Computed values

tetragonal Rb2ZnF2I2 (I4/mmm, no. 139); PBEsol; V/N: 26.2 Å³ per atom
monoclinic Mn2Fe2PtNi3 (C2/m, no. 12); PBEsol; formation enthalpy: -0.08 eV atom⁻¹
monoclinic Co3Pt3Cu (Cm, no. 8), sheared by +2.25% between the [001] and [010] axes; PBEsol; electronic density of states near the Fermi level (within about 0.2 eV): 0.986 states/eV per atom; degree of spin polarisation around EF: -60.00 %; largest atomic spin magnetic moment: 1.862 Bohr magnetons; energy difference ΔE with respect to the unstrained lattice: 2.633 meV atom⁻¹; τ: 2.921 GPa
rhombohedral AgGaSe2 (R-3m, no. 166); PBEsol; V/N: 23.4 Å³ per atom; vs experimental value: AgGaSe2 (I-42d): volume 24.42 Å³/atom (diffraction)
full-Heusler TiCo2Sn; PBEsol; electronic density of states near the Fermi level (within about 0.2 eV): 0.437 states/eV per atom; average Fermi velocity: 2.613 10⁵ m/s; largest atomic spin magnetic moment: 1.058 Bohr magnetons; vs experimental value: ordered moment 1.03 μB (for Co, Moment per Co)
Ca2Ni3Ga (R-3m); r²SCAN; electronic density of states near the Fermi level (within about 0.2 eV): 0.512 states/eV per atom; Voigt–Reuss–Hill shear modulus: 37.92 GPa; E_VRH: 99.97 GPa; elastic tensor component C11: 160.3 GPa; elastic tensor component C12: 50.59 GPa; elastic tensor component C13: 61.05 GPa
tetragonal NaAu3ZrTe4 (P-42m, no. 111); r²SCAN; formation enthalpy: -0.43 eV atom⁻¹
AgFeP (P4/nmm), at 1.5 GPa; OFR2; computed bandgap energy: 0.00 eV
trigonal BaRuSbO6 (P312, no. 149); PBEsol; electronic density of states near the Fermi level (within about 0.2 eV): 0.263 states/eV per atom; degree of spin polarisation around EF: 74.34 %; largest atomic spin magnetic moment: 1.857 Bohr magnetons
rhombohedral Mg2PbHg4S7 (R3m, no. 160); TASK; computed bandgap energy: 1.05 eV
tetragonal Fe2Pt5Zn (I4/mmm, no. 139), FM spin arrangement; r²SCAN; computed bandgap energy: 0.00 eV
Ti8C2N3 (C2/m), at 12 GPa; r²SCAN; electronic density of states near the Fermi level (within about 0.4 eV): 0.476 states/eV per atom
trigonal In2AlN2As (P3m1, no. 156), lattice parameters set to In2AlN2P values; HSE06; computed bandgap energy: 0.00 eV
hexagonal Pt2Si3 (P63/mmc, no. 194); PBEsol; V/N: 15.8 Å³ per atom
orthorhombic BaScLiSSe2 (Cmcm, no. 63); HSE06; computed direct band gap: 2.436 eV
Ti2SSe3, 2D sheet; rSCAN; workfunction: 5.55 eV
tetragonal CrCoCuIn (P4/nmm, no. 129); r2SCAN-L; computed bandgap energy: 0.00 eV
cubic CuBC4N4 (P-43m, no. 215); PBEsol; V/N: 15.5 Å³ per atom
monoclinic Si2C3 (C2/m, no. 12), [100] axis strained uniaxially by +2%; PBEsol+D3(BJ); V/N: 10.0 Å³ per atom
Na2CdSiS4 (I-42m); PBEsol (remark: without LO-TO splitting); maximum zone-center phonon frequency (no LO-TO splitting): 525 1/cm
monoclinic Na2AlGaTe4 (Pc, no. 7); HSE06; D_calc: 3.974 g cm⁻³; average nearest-neighbor distance ⟨dNN⟩: 2.741 angstrom; a: 7.376 angstrom; b: 10.06 angstrom; c-axis length: 7.374 angstrom; angle between the a and c axes of the conventional cell: 94.19 degrees
trigonal BAl2P2As (P3m1, no. 156); HSE06; computed direct band gap: 1.744 eV; harmonic average of the effective mass of holes over crystal directions: 0.336 m_e
Co3N (P6322), spins alternating (0001) planes; r²SCAN; electronic density of states near the Fermi level (within about 0.2 eV): 0.721 states/eV per atom; largest atomic spin magnetic moment: 1.397 Bohr magnetons; E − E(FM start): 10.18 meV per Co atom
trigonal Ga5Sb3N7As (P3m1, no. 156); HSE06 (remark: doubtful: it includes the strain energy of another functional's geometry); formation enthalpy: 0.18 eV atom⁻¹